1. Y2Cr2S5 (P2_1/c, monoclinic): r2SCAN+rVV10 theoretical E_g^dir 0.28 eV
2. Li2O (P63/mmc): HSE06 theoretical E_g^dir 7.21 eV
3. titanium borate (C2/c, monoclinic): HSE06 theoretical E_g^dir 2.71 eV
4. barium tantalum oxynitride (Pmc2_1, orthorhombic): HSE06 theoretical E_g^dir 2.35 eV
5. Li3Mo4O5N3 (P1), no spin: r2SCANh theoretical E_g^dir 0.97 eV, crystal density 5.79 g cm⁻³
6. MgNiBO4 (Pnma, orthorhombic): r2SCAN+U theoretical E_g^dir 0.70 eV
7. B6As (R-3m): HSE06 theoretical E_g^dir 3.55 eV [observed: B6As (R-3m): smallest direct gap 3.46 eV (film, room-temperature spectroscopic ellipsometry)]
8. Mg4Mo2O9 (C2/c, monoclinic): r2SCAN+U theoretical E_g^dir 1.51 eV
9. Ag2MnCO2F6 (P-1, triclinic): HSE06 theoretical E_g^dir 3.58 eV
10. Ba4ZnScRuMoO12 (Pmmn, orthorhombic): HSE06+D3 theoretical E_g^dir 2.65 eV, crystal density 6.72 g cm⁻³, energy relative to competing phases 4 meV atom⁻¹
11. GeSiH2 (P2_13, cubic): HSE06 theoretical E_g^dir 3.76 eV
12. Ag6O(SeO4)2 (Fm-3m, cubic), treated as non-magnetic: HSE06 theoretical E_g^dir 1.31 eV, crystal density 6.06 g cm⁻³
13. Y2Tc2O7 (Fd-3m, cubic): HSE06 theoretical E_g^dir 2.92 eV
14. RbFeSiO4 (C2, monoclinic): HSE06 theoretical E_g^dir 3.96 eV
15. PIO4 (I-4, tetragonal): HSE06 theoretical E_g^dir 3.62 eV
16. Na2LiVO4 (I-4): r²SCAN theoretical E_g^dir 4.45 eV